DFT results

According to r²SCAN, Ni<sub>6</sub>FeMn<sub>3</sub> (Cm, no. 8) has an E<sub>form</sub> of -0.1 eV atom⁻¹.
As measured, AlLiO2 (P41212) has a formation enthalpy of -1190 kJ/mol (298 K, Kubaschewski's thermochemical tables). At the r²SCAN level, AlLiO<sub>2</sub> (R-3m, no. 166) shows an E<sub>form</sub> of -2.7 eV atom⁻¹.
According to r²SCAN, MoTi<sub>3</sub>Bi<sub>5</sub>YO<sub>18</sub> (P1, no. 1) has an E<sub>form</sub> of -2.3 eV atom⁻¹.
According to r²SCAN, half-Heusler CoTiAs has an E<sub>form</sub> of -0.9 eV atom⁻¹.
According to r²SCAN, YB12 (Fm-3m) has an E<sub>form</sub> of -0.3 eV atom⁻¹.
At the B3LYP level, Au<sub>2</sub>CaO<sub>4</sub> (I4<sub>1</sub>/a, no. 88) shows an E<sub>form</sub> of -1.1 eV atom⁻¹.
At the HSE06 level, Sn<sub>2</sub>Ga<sub>4</sub>Be<sub>2</sub>SiO<sub>14</sub> (P3<sub>1</sub>, no. 144) shows an E<sub>form</sub> of -2.1 eV atom⁻¹.
At the HSE06 level, Mg2AsI6Br (P-1) shows an E<sub>form</sub> of -0.9 eV atom⁻¹.
According to HSE06, ordered In<sub>0.8</sub>Ga<sub>0.2</sub>P (C2, no. 5) has an E<sub>form</sub> of -0.4 eV atom⁻¹.
At the r²SCAN level, Ta<sub>4</sub>TiGe<sub>3</sub> (I4/mcm, no. 140) shows an E<sub>form</sub> of -0.5 eV atom⁻¹.
At the r²SCAN level, Ni<sub>4</sub>WTa<sub>3</sub>B<sub>4</sub> (Pmm2, no. 25) shows an E<sub>form</sub> of -0.6 eV atom⁻¹.
At the r2SCAN+rVV10 level, Sn<sub>3</sub>SbTe<sub>2</sub> (Immm, no. 71) shows an E<sub>form</sub> of -0.2 eV atom⁻¹.
According to HSE06, RbCrVO3F3 (P21/m) has an E<sub>form</sub> of -2.7 eV atom⁻¹.
When NiO (Fm-3m) is measured, the formation enthalpy is -244.35 kJ/mol (298 K). According to r2SCAN+U, rock-salt NiO has an E<sub>form</sub> of -1.2 eV atom⁻¹.
At the r2SCAN+U level, PbV2O5 (Pmmn) shows an E<sub>form</sub> of -2.2 eV atom⁻¹.
According to GGA-PBEsol, MgTi2N3 (Immm) has an E<sub>form</sub> of -1.6 eV atom⁻¹.